DFT results

Within HSE06, Rb2HgZnF6 in Fm-3m is found to have a theoretical minimum direct band gap of 3.75 eV.
Within HSE06, tantalum oxynitride (TaON) in Pca21, No. 29 is found to have a theoretical minimum direct band gap of 2.92 eV. Experiment gives TaON (C2/m) a smallest direct gap of 2.59 eV (powder, optical).
Within HSE06, FeKTe2 in C2/c, No. 15 is found to have a theoretical minimum direct band gap of 1.51 eV.
Within HSE06, HgAgSBr in Pmc21, No. 26 is found to have a theoretical minimum direct band gap of 2.73 eV.
brizziite (sodium antimonate) was studied in HSE06, where its theoretical minimum direct band gap equals 4.93 eV. When NaSbO3 (R-3) is measured, the band gap is 3.6 eV (ilmenite).
Within HSE06, Cs4Si5 in I4 is found to have a theoretical minimum direct band gap of 1.64 eV.
Rb2PdI2Br4 in I4/mmm was studied in HSE06, where its theoretical minimum direct band gap equals 0.75 eV.
TiRb2Br4F2 in I4/mmm, No. 139 was studied in HSE06, where its theoretical minimum direct band gap equals 2.75 eV.
Within HSE06, InY4N5 in R-3m, No. 166 is found to have a theoretical minimum direct band gap of 2.16 eV.
Within r2SCAN, BaLuAcHfO6 in R3 is found to have a theoretical minimum direct band gap of 4.77 eV.
NiAcLaO4 in I4mm, No. 107 was studied in r2SCAN+U+rVV10, where its theoretical minimum direct band gap equals 2.34 eV.
Within r2SCAN, Cs2LuReC6N6 in Fm-3m, No. 225 is found to have a theoretical minimum direct band gap of 2.92 eV.
TiTl2Br6 in P21/c, No. 14 was studied in HSE06, where its theoretical minimum direct band gap equals 2.38 eV.
scandium tantalate (ScTaO4) in F-43m, No. 216 was studied in HSE06, where its theoretical minimum direct band gap equals 6.30 eV, its mass per unit volume equals 2.84 g/cm³ and its energy relative to the most stable decomposition products equals 180 meV atom⁻¹.
Tl3(CO3)Cl in P63/mmc was studied in HSE06, where its theoretical minimum direct band gap equals 2.66 eV.
Within HSE06, lithium aluminum oxide (LiAlO2) in Pna21, No. 33 is found to have a theoretical minimum direct band gap of 7.10 eV, a mass per unit volume of 2.72 g/cm³ and an energy relative to the most stable decomposition products of -83 meV atom⁻¹. Experimentally, LiAlO2 (Pna21) has a density of 2.685 g/cm³ (β, orthorhombic).
LiBeF3 in Pbca was studied in r2SCAN0, where its theoretical minimum direct band gap equals 12.16 eV, its mass per unit volume equals 2.65 g/cm³ and its energy relative to the most stable decomposition products equals -1 meV atom⁻¹.
Within HSE06, Cs2NiSb2 in I4/mmm is found to have a theoretical minimum direct band gap of 0.51 eV.
TaCsS3 in Cmc21, No. 36 was studied in HSE06, where its theoretical minimum direct band gap equals 1.27 eV.
Within HSE06, vanadium diiodide (VI2) in Fd-3m, No. 227 is found to have a theoretical minimum direct band gap of 3.54 eV.
Within HSE06, ordered Cs1.5Rb0.5MoO4 in P-3m1, No. 164 is found to have a theoretical minimum direct band gap of 6.28 eV, a mass per unit volume of 4.07 g/cm³ and an energy relative to the most stable decomposition products of -1 meV atom⁻¹.
AgBa2P in Fm-3m, No. 225 was studied in HSEsol, where its theoretical minimum direct band gap equals 0.85 eV and its mass per unit volume equals 5.71 g/cm³.
In2AgLiPo4 in I-4, No. 82 was studied in HSE06, where its theoretical minimum direct band gap equals 0.59 eV.
MoBr2F2 in Cmce was studied in r2SCAN+rVV10, where its theoretical minimum direct band gap equals 0.17 eV.
Within r2SCAN0, AlLiRb2F6 in P-3m1, No. 164 is found to have a theoretical minimum direct band gap of 10.86 eV, a mass per unit volume of 3.69 g/cm³ and an energy relative to the most stable decomposition products of 22 meV atom⁻¹.
silver thioantimonite (Ag3SbS3) in R3, No. 146 was studied in r2SCAN+rVV10, where its theoretical minimum direct band gap equals 1.61 eV.
Within r2SCAN, IrMnK2O6 in R3, No. 146 is found to have a theoretical minimum direct band gap of 1.05 eV.
inverse spinel copper(II) ferrite in Imma, No. 74 was studied in r2SCAN, where its theoretical minimum direct band gap equals 0.62 eV.
arsenic(III) oxide (As2O3) in Fdd2, No. 43 was studied in HSE06, where its theoretical minimum direct band gap equals 4.68 eV. When As2O3 (monoclinic, P21/c) is measured, the band gap is 4.0 eV.
Within HSE06, Cs2P4S11 in P1, No. 1 is found to have a theoretical minimum direct band gap of 2.48 eV.
FeCoBi2O6 in P4mm, No. 99 was studied in r2SCAN, where its theoretical minimum direct band gap equals 1.59 eV.
iron orthoniobate (FeNbO4) in I41md, No. 109 was studied in HSE06, where its theoretical minimum direct band gap equals 3.50 eV. Experiment gives FeNbO4 (alloy, Pbcn) a band gap of 2.08 eV (photoelectrochemical spectral response).